First-principles data

Compound, Space group, Case, Functional, Remark, Result, measured
monoclinic RhBi2, -, -, r2SCAN, -, ρ 11.63 g/cm³; formation energy ΔEcp relative to the most competing phases -39 meV/atom; cohesive energy 3.56 eV/atom; density of states at the Fermi level 0.17 per eV per atom, "density 11.94 g/cm³ (α, X-ray)"
Zr6Pb3C4, P-6m2, (0001) surface, PBEsol, -, E_surf 0.42 J/m^2, -
Hf4 Ir2 Mn1 Re1, R-3m, "(10-11) slab, spin polarization neglected", r2SCAN, -, E_surf 2.75 J/m^2, -
Be2 Ge1 Te4, P-42c, (112) slab, r²SCAN+rVV10, -, E_surf 0.46 J/m^2, -
Al1 La1 Mn1 O6 Sr1, P63/mmc, -, r²SCAN+rVV10, -, largest site-resolved magnetic moment 2.36 μ_B; magnetic polarization J 0.00 T; min(E_non-FM) − EFM -17 meV per magnetic atom, -
vanadyl arsenate, Cc, -, r2SCAN, -, calculated direct gap Eg^dir 2.35 eV, -
Ir1 O4 P1, Cmcm, -, r²SCAN+rVV10, -, ρ 7.38 g/cm³; formation energy ΔEcp relative to the most competing phases 64 meV/atom; cohesive energy 5.36 eV/atom, -
Br1 Lu1 N3 Sb12 Zr19, P312, -, r2SCAN, -, formation energy from the elements -1.01 eV/atom, -
alpha-SnS, Pnma, (201) surface, r²SCAN+rVV10, -, E_surf 0.32 J/m^2, -
Ba6Mg19Al4, I4/mmm, -, r2SCAN, the magnetic order is undecided, total magnetic moment per atom 0.03 μ_B/atom, -
C6 La1 Si1, P2/m, (001) slab, r²SCAN+D4, -, work function 3.51 eV, -
Ba2 Cu1 Li1 O10 Sc4 Sr4 Te4 Zn1, C222, -, r2SCAN, -, atomic volume 18.3 Å³/atom, -
Be12 Cu8 Sc4 Ti2 Zn3, I4/mmm, -, r2SCAN, -, formation energy from the elements -0.24 eV/atom, -
As1 B1 O6 Si1, P1, -, "r²SCAN+rVV10, averaged at 300 K", -, mean hole effective mass mh* 4.53 m₀, -
Ge1 Ru3, P63/mmc, -, r2SCAN, -, formation energy from the elements 0.12 eV/atom, -
O1 Te2 Ti2 Tl1, P4/mmm, -, r2SCAN, -, ρ 6.71 g/cm³; cohesive energy 4.54 eV/atom; density of states at the Fermi level 0.185 per eV per atom, -
cadmium silicon diphosphide, Pna21, -, NEVPT2, -, position of the ⁴A_2(⁴F) → ⁴T_1(⁴F) band of Co²⁺ 0.89 eV; ⁴T1(P) crystal-field transition energy of divalent cobalt 2.37 eV, -
B4 Mg3, R-3m, -, revTPSS, -, atomic volume 11.2 Å³/atom, -
F1 Li1 O9 W3, Cc, -, HSE06, -, calculated direct gap Eg^dir 3.98 eV; calculated electronic band gap Eg with SOC included 3.63 eV, -
Cu1 Mn1 P2 S6, C2, -, r²SCAN+rVV10, -, formation energy from the elements -0.46 eV/atom, -
I1 Pb1 Sb1 Se1 Te1, Pnma, (101) slab, r²SCAN+rVV10, -, E_surf 0.21 J/m^2, -
Ba3Ga2N4, Pnna, -, "an estimate of Ce³⁺'s light (r²SCAN+U ΔSCF and a learned potential's force constants, scaled to measurement)", -, estimated Ce³⁺ 5d–4f photoluminescence (PL) energy 2.12 eV, -
ordered CsK0.75Na0.25WS4, P1, -, HSE06+D3, -, formation energy from the elements -1.04 eV/atom, -
Rb3VSe4, Pnma, -, r²SCAN+rVV10, -, formation energy from the elements -1.27 eV/atom, -
As2 Cs3 Y1, Ibam, -, r2SCAN, -, atomic volume 43.8 Å³/atom, -
SiO2, I4/m, -, HSE06, -, calculated direct gap Eg^dir 7.32 eV, "SiO2 (P42/mnm): optical gap 8.75 eV (single crystal, 290 K, optical absorption threshold)"
Ba2 Cu1 Si1, R3m, (0001) slab, r²SCAN+rVV10, -, E_surf 0.34 J/m^2, -
In2 Mg1 P4 Si1, I-42m, -, r²SCAN+rVV10, -, ρ 3.66 g/cm³; formation energy ΔEcp relative to the most competing phases 6 meV/atom; cohesive energy 3.69 eV/atom, -
Hf8 O15, P1, -, r2SCAN, -, calculated band gap 1.69 eV, -
Ba3 Cu6 In2 O5 Sc2, Pmm2, -, r2SCAN, -, atomic volume 17.4 Å³/atom, -
Mn4 Pd1, I4/m, -, r2SCAN, -, formation energy from the elements -0.21 eV/atom, -
Cs2HgSiTe4, P-1, -, r²SCAN+rVV10, -, modulus of rigidity 5 GPa; modulus of elasticity 14 GPa, -